{"formula": "BaSrTi2O6", "sg": "Fm-3m", "case": "-0.75% biaxial strain in the (001) plane", "xc": "r²SCAN", "volume per atom [Å3/atom]": 12.3}
{"formula": "cristobalite-type BPO4", "xc": "GGA-PBEsol", "volume per atom [Å3/atom]": 10.6, "expt.": "volume 10.38 Å³/atom (diffraction)"}